First-principles data

compound, space group, system, method, remark, result, experiment
yttrium indium titanium oxide (YInTi2O7), Imma, -, r2SCAN, -, volume 11.4 A^3/atom, -
RhAlCu2 intermetallic, Pmm2, -3% isotropic strain within the (001) plane, HSE06, -, volume 12.6 A^3/atom, -
MnFe2Al4, R-3m, -, PBEsol, not the ground state, "DOS within ~0.2 eV of EF 0.458 states/eV per atom; spin polarization P close to the Fermi level -10.65 %; maximum site-projected spin moment 2.795 μ_B; E_MAE (easy axis > 0) 0.045 meV per atom; volumetric magnetocrystalline anisotropy Kmc (positive for easy axis, negative for easy plane) 0.547 MJ/m³; orbital moment of the most magnetic element 0.021 μ_B", -
C4H12Cl2CoN20, P4nc, at 16 gigapascals, PBEsol, -, total magnetic moment per atom 0.03 Bohr magnetons per atom, -
B3Sb2As, P3m1, -, LDA, -, calculated band-gap energy 0.66 eV, -
palladium zirconium fluoride (PdZrF6), R-3, at 4.5 gigapascals, r2SCAN, -, DOS within ~0.2 eV of EF 1.099 states/eV per atom, -
HgCd4Se5, I-4, -, GW (G0W0@PBE), -, calculated band-gap energy 0.89 eV, -
C4Se6, P21/c, at 2 GPa, SG4, doubtful, electron effective mass m* 1.21 mₑ, -
vanadium molybdenum oxide (VMo2O8), P-3m1, -, LDA, -, total magnetic moment per atom 0.09 Bohr magnetons per atom, -
LiGe2, R-3m, -, r2SCAN, -, volume 19.7 A^3/atom, -
Zr6RuIn2 intermetallic, P-62m, -, LDA, -, formation energy per atom -0.34 eV atom⁻¹, -
potassium tantalate, Cmmm, -, LDA, -, electron effective mass m* 0.45 mₑ, "KTaO3 (phase not stated): electron mass 0.8 m_e (n-type, slightly oxygen-deficient, from transport, transport measurements)"
tantalum tin germanide (Ta3SnGe5), C2, -, SOGGA11, -, calculated band-gap energy 0.00 eV, -
PbNbO3, Pm-3m, -, MACE-MPA-0 (machine-learned potential), -, formation energy per atom -2.07 eV atom⁻¹, -
orthorhombic perovskite cadmium titanate, Pnma, uniaxial strain ∥ [001]: +1.6%, evGW0@r²SCAN, -, calculated Eg^dir 3.868 eV; optical transition energy (median) 7.104 eV, "unstrained CdTiO3 (Pnma): band gap 2.8 eV (powder, diffuse reflectance)"
hafnium germanide (Hf2Ge), I4/mcm, -, rMS-RPBEl, -, calculated band-gap energy 0.00 eV, "band gap 0 eV (metallic, no gap)"